Computed values

EAM (force field) gives Ni2Cu7 (Immm) an average volume per atom of 12 A^3/atom. r2SCAN gives CoPdSn$_6$ (No. 148) an average volume per atom of 24 A^3/atom. HSE06 gives Mn$_5$CoZn$_4$ (No. 123) an average volume per atom of 15 A^3/atom. CHGNet 0.3.0 (machine-learned potential) predicts that CaSnO$_3$ (No. 148) has an average volume per atom of 14 A^3/atom. Measurements on it find a volume of 13.29 Å³/atom (diffraction). PBEsol predicts that MgTi$_2$O$_4$ (No. 63) has an average volume per atom of 10 A^3/atom. HISS gives Ta$_2$W$_5$ (No. 166) an average volume per atom of 16 A^3/atom. PBEsol predicts that Mg$_2$Sc$_2$Hf (No. 139) has an average volume per atom of 22 A^3/atom. PBEsol gives Nb$_3$In (No. 223) (-2% (001) biaxial strain) an average volume per atom of 18 A^3/atom. Experiment gives unstrained Nb3In (Pm-3n) a volume of 18.64 Å³/atom (diffraction). PET-OMAD-S (machine-learned potential) predicts that C14 YOs$_2$ (No. 194) (+1.2% (0001) biaxial strain) has an average volume per atom of 18 A^3/atom. r2SCAN gives Hf3ScGe4Sb4 (Amm2) an average volume per atom of 21 A^3/atom. PET-MAD-S 1.6 (machine-learned potential) gives YZnPb (No. 194) (-0.75% (11-20) biaxial strain) an average volume per atom of 24 A^3/atom. PBEsol predicts that Zr$_2$CoPd$_3$Ge$_3$ (No. 38) has an average volume per atom of 16 A^3/atom. PBEsol gives Pt7Ge2Si2 (P3m1) an average volume per atom of 16 A^3/atom. MS-PBEl predicts that V$_2$InC (No. 194) has an average volume per atom of 13 A^3/atom. HSE06+D3(BJ) predicts that BiTeF (No. 186) has an average volume per atom of 26 A^3/atom. PBEsol gives Na$_2$SnBr$_4$ (No. 65) an average volume per atom of 31 A^3/atom.